r2SCAN gives NiRu2 [P-3m1] (on the lattice of NiCu2) a mean density of states in a window of roughly ±0.2 eV centred on EF of 1.198 states/eV per atom, an average vF of 4.150 10⁵ m/s, a direction-averaged Drude plasma frequency of 8.682 eV, a free-carrier plasma energy in the ab plane of 9.267 eV, a ħω_p,c of 7.375 eV and a product of resistivity and electron mean free path, averaged over directions of 3.854 10⁻¹⁶ Ω m².

PBEsol gives VZn₂Ga [P4/mmm, #123] a ΔEf of -0.16 eV/atom.

PBEsol gives Na2Mg2AsSb [P4mm] a cell volume per atom of 24.9 Å³/atom.

PET-OMAD-S (machine-learned potential) predicts that V₂PdSi₂ [Immm, #71] has a cell volume per atom of 13.5 Å³/atom.

r2SCAN gives InGa₅BAs₇ [R3m, #160] (under uniaxial strain of -1.5% in the [0001] direction) a mean ε_trans of 0.311 %.

PET-OMAD-S (machine-learned potential) gives Nb2VMo [C2] a highest Γ-point phonon frequency of the simulation cell of 245.3 1/cm and a mixing enthalpy with respect to Immm V₃Mo and Immm Nb₃Mo of 29.08 meV per atom.

PBEsol gives NaLiSrSiO₄ [I4̄, #82] (-1% (001) biaxial strain) a minimum optical phonon frequency ω_min at the Γ point (imaginary modes negative) of 142.7 1/cm, a mean clamped-ion dielectric constant of 3.027, a direction-averaged n(0) of 1.740 and an optical birefringence (extraordinary minus ordinary) of 0.025.

evGW0@PBEsol predicts that monoclinic hafnium oxide [P2₁/c, #14] (under uniaxial strain of +2% in the [001] direction) has a calculated lowest direct bandgap of 6.112 eV. When unstrained HfO2 (monoclinic, P21/c) is measured, the smallest direct gap is 5.61 eV (powder, 300 K, diffuse reflectance).